Calculated properties

Sc4Pt3Ge (space group Pmm2)
functional: PET-OMat-S (machine-learned potential)
volume per atom: 19.1 Å3/atom

(110)-oriented Ba3CuIn surface (space group C2/m), 8.4 Å thick film
functional: DFT-r2SCAN
average distance from each atom to its closest neighbor: 3.078 Å
vertical distance between the film's topmost and bottommost nuclei: 7.633 Å
minimum atomic pair distance r_min: 2.435 Å

Ti2HfCN2 (space group P-3m1), P replacing N (P_N) (site 3 of 3), 1-in-16 replacement
functional: DFT-PBEsol
mean density of states in a window of roughly ±0.4 eV centred on E_F: 0.335 states/eV per atom

V3W3Cr2 (space group Immm), (010) surface, 6.4 Å film
functional: GAM
mean density of states in a window of roughly ±0.2 eV centred on E_F: 1.195 states/eV per atom

(010)-oriented Ti2GaSi3 surface (space group Amm2), 5.3 Å thick film
functional: rMS-RPBEl
mean density of states in a window of roughly ±0.2 eV centred on E_F: 0.879 states/eV per atom

W2Mo7Pt3 (space group Pm), Hf replacing W (Hf_W) (site 2 of 2), 1-in-4 replacement
functional: r²SCAN+SOC
remark: doubtful: it includes the strain energy of another functional's geometry
substitutional energy: -0.79 eV

Zr4Ti3N7 (space group P-1), neutral Ti on the Zr site (Ti_Zr) (site 1 of 2), 28-atom simulation cell, with respect to the elemental phases
functional: PET-MAD-S 1.6 (machine-learned potential)
E_form: 0.09 eV

Ni3Sn2Sb2 (space group P1), neutral Sb on the Sn site (Sb_Sn) (6-fold site), 35-atom simulation cell, with respect to the elemental phases
functional: DFT-PBEsol
E_form: 0.25 eV

O3-NaTiS2 (space group R-3m)
functional: DFT-HSE06
mean density of states in a window of roughly ±0.2 eV centred on E_F: 0.514 states/eV per atom
average v_F: 3.987 10⁵ m/s

ZnAc2O4 (space group I4/mmm)
functional: SG4
volume per atom: 14.6 Å3/atom

scheelite-type zirconium germanate
functional: DFT-HSE06
volume per atom: 10.4 Å3/atom
measured: volume = 10.41 Å³/atom (diffraction)

Mn4Co5Ni (space group P4/mmm), Fe replacing Mn (Fe_Mn) (14-fold site), Fe doping level: 25%
functional: PBEsol+DMFT
largest local d moment surviving at long times in the paramagnet: 3.330 μ_B
largest unscreened (instantaneous) d-shell local moment: 3.539 μ_B

IrRhIn2 (space group P4/mmm), neutral Rh on the In site (Rh_In), 32-atom simulation cell
functional: DFT-r2SCAN
average outward breathing displacement of the defect's nearest neighbours: -0.027 Å
max. displacement of host atoms: 0.107 Å

(110)-oriented YbAu2 surface (space group I4/mmm), 10.3 Å thick film
functional: SG4
remark: doubtful
mean density of states in a window of roughly ±0.2 eV centred on E_F: 0.295 states/eV per atom

AuCu (space group P-3m1), Ag replacing Cu (Ag_Cu), 1-in-18 replacement
functional: r²SCAN+rVV10
mean density of states in a window of roughly ±0.4 eV centred on E_F: 0.297 states/eV per atom

Ga2S2Te (space group I41md)
functional: B3LYP
theoretical largest eigenvalue gap in the neighborhood of the Fermi level: 3.400 eV
theoretical HOMO-LUMO energy gap ΔE_HL: 3.400 eV

Cs2FeNiC6N6 (space group Fm-3m), neutral N vacancy, 32-atom cell
functional: DFT-HSE06
remark: doubtful
theoretical largest eigenvalue gap in the neighborhood of the Fermi level: 1.317 eV

Sc3PdAg2 (space group P4/mmm)
functional: r²SCAN-L
mean density of states in a window of roughly ±0.2 eV centred on E_F: 0.805 states/eV per atom

alpha-V2O5 (space group Pmmn), Mn substituting for V, 25% Mn
functional: DFT-PBEsol
remark: doubtful: the moment doesn't fit the electron count, so bands are partly filled on this k-mesh
total magnetization of the cell: 1.25 μ_B
maximum site-projected spin moment: 0.955 μ_B

(010)-oriented double perovskite MgLa2ZrO6 surface, 11.5 Å thick film
functional: DFT-HSE06
theoretical band gap: 4.72 eV

HfTi3In2Al2 (space group I4mm)
functional: PET-OMAD-S (machine-learned potential)
isotropic aggregate V_S: 2.795 km s⁻¹
Debye temperature (elastic): 355.4 K

Cs2NiAs2 (space group C2/c), Bi substituting for As, 1 in 12
functional: DFT-PBEsol
theoretical largest eigenvalue gap in the neighborhood of the Fermi level: 0.433 eV
theoretical HOMO-LUMO energy gap ΔE_HL: 0.433 eV

Cd4HgS2Se3 (space group R3m)
functional: Stillinger-Weber (force field)
volume per atom: 26.6 Å3/atom

YCu4Ga8 (space group C2/m), neutral Ga on the Cu site (Ga_Cu), 26-atom simulation cell
functional: DFT-PBEsol
mean density of states in a window of roughly ±0.4 eV centred on E_F: 0.301 states/eV per atom